DFT results

r2SCAN gives KCuGaF6 in P4mm a largest local moment of 0.73 μB, a Js of 0.00 T and an energy of the lowest non-ferromagnetic order relative to the ferromagnetic state of -67 meV per magnetic atom.
r2SCAN predicts that GdPd₃H in P4mm (remark: the magnetic order is undecided) has a largest local moment of 7.02 μB, a Js of 0.00 T, an abs((N_↑ − N_↓)/(N_↑ + N_↓)) at EF of 0.0 % and an energy of the lowest non-ferromagnetic order relative to the ferromagnetic state of -5 meV per magnetic atom.
PBE predicts that GdBO3 in Pnma has a largest local moment of 6.82 μB, a Js of 0.00 T and an energy of the lowest non-ferromagnetic order relative to the ferromagnetic state of -1 meV per magnetic atom. Experimentally, GdBO3 (C2/c) has a saturation moment per atom of 1.32 μB (powder, 2 K, magnetisation saturated in 9 T).
r2SCAN+rVV10 gives RbCr₂HTe₂ in P4/mmm a largest local moment of 2.92 μB, a Js of 0.00 T, an abs((N_↑ − N_↓)/(N_↑ + N_↓)) at EF of 0.0 % and an energy of the lowest non-ferromagnetic order relative to the ferromagnetic state of -99 meV per magnetic atom.
r2SCAN+U gives PbFe₂F₆ in Fddd (remark: the magnetic order is undecided) a largest local moment of 3.48 μB, a Js of 0.68 T and an energy of the lowest non-ferromagnetic order relative to the ferromagnetic state of 0.0 meV per magnetic atom.
r2SCAN predicts that Ni₃Zn in I4/mmm has a largest local moment of 0.53 μB, a Js of 0.33 T, an abs((N_↑ − N_↓)/(N_↑ + N_↓)) at EF of 62 % and an energy of the lowest non-ferromagnetic order relative to the ferromagnetic state of 19 meV per magnetic atom.
HSE06 gives BaAgTiRuO₆ in F4̄3m a largest local moment of 1.53 μB, a Js of 0.00 T and an energy of the lowest non-ferromagnetic order relative to the ferromagnetic state of -89 meV per magnetic atom.
PBE predicts that Gd₂RhPd₃Sn₂ in P4̄m2 has a largest local moment of 6.95 μB, a Js of 0.00 T, an abs((N_↑ − N_↓)/(N_↑ + N_↓)) at EF of 0.0 % and an energy of the lowest non-ferromagnetic order relative to the ferromagnetic state of -3 meV per magnetic atom.